Simulation summary

Within LDA, Ba2GaO4 in I4/mmm is found to have a V/N of 14 A^3/atom. Within HSE06, stannite ZnCu<sub>2</sub>SiTe<sub>4</sub> (under uniaxial strain of -0.75% in the [110] direction) is found to have a V/N of 27 A^3/atom. Within r²SCAN, HgIn4P4Se in R3m is found to have a V/N of 26 A^3/atom. Within BEEF-vdW, Y<sub>2</sub>La<sub>2</sub>O in P4/mmm, tetragonal is found to have a V/N of 27 A^3/atom. Ta3NbTi2C6 in P3m1 was studied in PET-OMAD-S (machine-learned potential), where its V/N equals 11 A^3/atom. stannite HgCu<sub>2</sub>GeTe<sub>4</sub> in I-42m, tetragonal was studied in r²SCAN, where its V/N equals 29 A^3/atom. Within PBEsol, TiBi<sub>2</sub>CaO<sub>6</sub> in R3, rhombohedral is found to have a V/N of 14 A^3/atom. Within PET-MAD-S 1.6 (machine-learned potential), SrBaK<sub>2</sub>I<sub>6</sub> in R3, rhombohedral is found to have a V/N of 50 A^3/atom. Within r²SCAN, Fe<sub>2</sub>Sr<sub>2</sub>OS<sub>2</sub>Cl<sub>2</sub> in I4/mmm, tetragonal (under uniaxial strain of -2% in the [001] direction) is found to have a V/N of 19 A^3/atom. W<sub>2</sub>Ca<sub>3</sub>As<sub>6</sub> in I4/mmm, tetragonal was studied in HSE06, where its V/N equals 25 A^3/atom. Within HSE06, Ta2WSiC4 in P3m1 (-1.6% biaxial strain in the (0001) plane) is found to have a V/N of 12 A^3/atom. SnCaTe<sub>2</sub> in P4/mmm, tetragonal was studied in LDA, where its V/N equals 31 A^3/atom. Within rigid-ion Morse (force field), CaO (calcium oxide) in P6<sub>3</sub>/mmc, hexagonal is found to have a V/N of 14 A^3/atom. Measurements on CaO (Fm-3m) find a volume of 13.91 Å³/atom (diffraction). Within PBEsol, PdV<sub>6</sub>Sb in Pm-3, cubic is found to have a V/N of 14 A^3/atom. Within rSCAN, Hf<sub>2</sub>S (dihafnium sulfide) in P6<sub>3</sub>/mmc, hexagonal (+0.75% (0001) biaxial strain) is found to have a V/N of 20 A^3/atom. Within PBEsol, AgZr<sub>2</sub>Mg<sub>2</sub> in I4/mmm, tetragonal is found to have a V/N of 20 A^3/atom. ThZnLi<sub>2</sub>Te<sub>4</sub> in P2/m, monoclinic was studied in SCAN+rVV10, where its V/N equals 28 A^3/atom. Y2Si in R-3m was studied in mBEEF, where its V/N equals 31 A^3/atom. Within PET-OMat-S (machine-learned potential), GaBNP in Pmc2<sub>1</sub>, orthorhombic is found to have a V/N of 12 A^3/atom. Within HSE06, VRb<sub>2</sub>F<sub>4</sub> in I4/mmm, tetragonal (-0.5% (001) biaxial strain) is found to have a V/N of 17 A^3/atom. Within LDA, ZrHfS<sub>4</sub> in C2/m, monoclinic (under uniaxial strain of -4.5% in the [010] direction) is found to have a V/N of 21 A^3/atom. Al<sub>2</sub>Nb<sub>3</sub>ZrC<sub>2</sub> in P3m1, trigonal was studied in PBEsol, where its V/N equals 15 A^3/atom. Sc6Os3RuAu2 in I4mm was studied in PET-OMAD-S (machine-learned potential), where its V/N equals 17 A^3/atom. Within r²SCAN, ZnHg<sub>3</sub>CdS<sub>5</sub> in R3m, rhombohedral (at 2 GPa) is found to have a V/N of 24 A^3/atom. BaSrPd2Al4 in Amm2 was studied in PET-OMAD-S (machine-learned potential), where its V/N equals 23 A^3/atom. Zn<sub>3</sub>PbTeSe<sub>3</sub> in Pm, monoclinic was studied in HSE06, where its V/N equals 27 A^3/atom. Within HISS, AuF<sub>3</sub> (gold(III) fluoride) in P6<sub>3</sub>22, hexagonal is found to have a V/N of 15 A^3/atom. Within LDA, Hg<sub>4</sub>SSe<sub>2</sub>Te in Pmm2, orthorhombic is found to have a V/N of 29 A^3/atom. Within GAM, GeSi5N8 in F-43m (-0.8% uniaxial strain along [111]) is found to have a V/N of 9 A^3/atom. Sr<sub>5</sub>BaSi<sub>2</sub>O<sub>10</sub> in Fmm2, orthorhombic (-1.2% (001) biaxial strain) was studied in r²SCAN, where its V/N equals 15 A^3/atom. Within PBEsol, ScPb2TaO6 in Amm2 is found to have a V/N of 14 A^3/atom. SnBa<sub>2</sub>Te<sub>3</sub> in C2/m, monoclinic was studied in r²SCAN, where its V/N equals 40 A^3/atom.